1. CoNiSi4 in No. 123, (101) surface, 6.2-Å-thick slab: GGA-PBE work function Φ 4.86 eV
2. ZrTiNbN3 in No. 44, (010) surface, 6.6-Å-thick slab: r2SCAN meta-GGA work function Φ 2.53 eV
3. hcp Ag in P63/mmc, (0001) surface, 9.5 Å film: r2SCAN meta-GGA work function Φ 4.45 eV; vs measured: Ag (fcc, Fm-3m): work function 4.3 eV
4. TiAu4 in No. 87, (110) surface, 4.6-Å-thick slab: GGA-PBEsol work function Φ 4.81 eV
5. HgLiTe in Pnma, (100) surface, 11.8 Å film: GGA-PBE (remark: doubtful: the cells may differ in a second way, such as a distortion that only some of them made, so their differences needn't come from the stated change) work function Φ 4.35 eV
6. MnBr2 (manganese(II) bromide), Li(Mn) defect in a sheet, doped with 25% lithium: GGA-PBE work function Φ 6.07 eV
7. CuSe2 in Pnnm, (100) surface, 9.9 Å film: GGA-PBEsol work function Φ 4.99 eV
8. W2MoSi6 in No. 21, (001) surface, 6.6-Å-thick slab: GGA-PBEsol work function Φ 4.35 eV
9. VTaC2 in No. 123, (110) surface, 8.7-Å-thick slab: GGA-PBEsol work function Φ 3.93 eV
10. Nb5CN4 in No. 87, (110) surface, 14.8-Å-thick slab: r2SCAN meta-GGA work function Φ 3.11 eV
11. WRuO4, (100) film, about 10 Å thick ({110} on the underlying tetragonal axes), with S for the outermost O: HSE06 hybrid DFT (remark: doubtful: this k-mesh is coarse for a metal) work function Φ 5.10 eV
12. S (sulfur) in No. 65, (001) surface, 7.7-Å-thick slab: GGA-PBE work function Φ 4.73 eV; vs measured: S (Fddd): work function 5.4 eV
13. 2H-gold, (0001) surface, 17.0-Å-thick slab: GGA-PBEsol (remark: doubtful: the k-mesh, or the interpolation on it, may be too coarse) work function Φ 5.26 eV; vs measured: Au (phase not stated): work function 5.1 eV (measured in UHV)
14. W (tungsten), (001) thin film, ≈14 Å thick, W → Ti substitution at the outermost W sites: GGA-PBE work function Φ 2.58 eV
15. Ru2Si in No. 62, (001) surface, 11.1-Å-thick slab: GGA-PBE work function Φ 4.47 eV
16. L12 Fe3Ga, (111) surface, 8.3-Å-thick slab: r²SCAN+rVV10 work function Φ 4.84 eV
17. TaS2 (tantalum disulfide) in No. 166, isolated sheet, 2 monolayers: DFT-LDA work function Φ 5.36 eV; vs measured: TaS2 (P63/mmc): work function 5.6 eV
18. SrScSn2Si2 in No. 38, (010) surface, 4.2-Å-thick slab: GGA-PBEsol work function Φ 3.29 eV
19. rock-salt scandium phosphide in No. 225, (001) surface, 15.9-Å-thick slab: r2SCAN meta-GGA work function Φ 4.51 eV
20. HfSnO4, (010) thin film, approximately 10 Å in thickness, {110}-oriented in the parent tetragonal frame, sulfur in place of the outermost oxygen: GGA-PBE work function Φ 5.33 eV
21. MoSn2 in P6222, (0001) surface, 4.9 Å film: HSE06 hybrid DFT work function Φ 4.39 eV
22. AgCu2AuSn2 in No. 107, (100) surface, 8.4-Å-thick slab: GGA-PBE work function Φ 4.33 eV
23. CoPd in No. 166, (10-10) surface, 5.3-Å-thick slab: GGA-PBE work function Φ 4.43 eV
24. hcp Li in P63/mmc, (0001) surface, 20.0 Å film: GGA-PBEsol work function Φ 3.28 eV; vs measured: Li (phase not stated): work function 2.9 eV (relatively uncertain value, field emission)
25. NiAl in R-3m, (11-20) surface, 8.1 Å film: GGA-PBE work function Φ 4.17 eV; vs measured: NiAl (CsCl structure (B2), Pm-3m): work function 4.81 eV ((110) face, photoemission low-energy cutoff)
26. FePt, (110) film, about 8 Å thick, with Co for the outermost Fe: GGA-PBEsol work function Φ 5.08 eV
27. TaW in No. 12, (100) surface, 6.4-Å-thick slab: PW91 work function Φ 4.07 eV
28. orthorhombic nickel germanide, (001) surface, 11.5-Å-thick slab: revPBE work function Φ 4.24 eV
29. rock-salt LuBi in Fm-3m, (001) surface, 9.2 Å film: optB86b-vdW work function Φ 4.00 eV
30. In2B in No. 58, (001) surface, 9.5-Å-thick slab: GGA-PBE work function Φ 4.12 eV
31. PbSiGe2 in P3m1, (11-20) surface, 6.3 Å film: GGA-PBEsol work function Φ 4.89 eV
32. Li2Ag5 in No. 12, (100) surface, 4.9-Å-thick slab: GGA-PBEsol work function Φ 3.78 eV